crystal, symmetry, system, observed, theory, remark, result
AgCo2, "I4/mmm, No. 139", -, -, DFT-r2SCAN, doubtful: it relaxed to a cell whose proportions differ from the given one's by over 8%, c12 89.66 GPa; c13 137.5 GPa; c33 166.6 GPa; c44 85.52 GPa; largest single-site spin moment (m_max) 1.959 Bohr magnetons; Poisson's ratio ν_H in the Hill approximation 0.342
CoCuBr2I2, "P1, No. 1", -, -, SCAN+rVV10, doubtful: it includes the strain energy of another functional's geometry, formation energy -0.52 eV atom⁻¹
Mg3S2Se, "Cm, No. 8", -, -, DFT-HSE06, -, energy relative to the Cc ordering 2.563 meV atom⁻¹
TaC, "P-62m, No. 189", using the TaN cell parameters, -, DFT-PBEsol, -, electronic density of states near the Fermi level (within about 0.2 eV) 0.662 states/eV per atom
C10H10O4Te2, "P-1, No. 2", -, -, HSE06+D3, -, lattice parameter a 5.672 Å; lattice parameter b 6.783 Å; unit-cell edge length c 8.442 Å; theoretical density 2.483 g/cc; ⟨d_NN⟩ 1.199 Å; d_min(Te–first shell) 2.103 Å
AlAsO4, C2221, on the lattice of GaAsO4, "unstrained AlAsO4 (low-quartz type, P3121): bulk modulus = 36 GPa (single crystal, single-crystal X-ray diffraction in diamond-anvil cell)", DFT-r2SCAN, -, bulk elastic modulus 16 GPa
SnS2, "P21/c, No. 14", -, "SnS2 (CdI2 type (C6), P-3m1): smallest direct gap = 2.88 eV (direct transition, optical absorption)", TM, -, computed minimum direct band gap 2.201 eV
CaPb2NSb, "P4/mmm, No. 123", -, -, SCAN, -, V/N 24.3 Å³/atom
CrPS2, "C2/m, No. 12", -, -, HSE12s, -, magnetic moment per atom 0.00 μB per atom
Ba2IrPdO6, Fm-3m, -, -, CHGNet 0.3.0 (machine-learned potential), -, minimum optical phonon frequency ω_min at the Γ point (imaginary modes negative) -152.8 cm⁻¹
Mn2La, "Fd-3m, No. 227", -, -, HISS, not the ground state; doubtful, bulk elastic modulus 41 GPa
Pd8Te, I4/mmm, +1.5% uniaxial strain along [110], -, DFT-PBEsol, -, "electronic density of states near the Fermi level (within about 0.2 eV) 1.038 states/eV per atom; strain energy E_s 0.433 meV atom⁻¹; σ (uniaxial, tension positive) 0.744 GPa"
SnSi4, Imm2, -, -, TPSS, doubtful: the gap is so narrow that the bands may be crossed or inverted, computed bandgap 0.09 eV
LiP2VS6, P2/c, -, -, r2SCAN+D3(BJ), not the ground state, V/N 19.4 Å³/atom
LaSiNbO6, "P-31c, No. 163", -, -, DFT-PBEsol, -, c33 194.6 GPa; c44 58.26 GPa; Poisson's ratio ν_H in the Hill approximation 0.331; longitudinal acoustic velocity (polycrystalline average) 6.793 km/s; transverse elastic wave velocity in the polycrystal 3.412 km/s; θ_D from elastic constants 491.4 K
Au3RuLa4, "Pmm2, No. 25", -, -, DFT-PBEsol, -, formation energy -0.63 eV atom⁻¹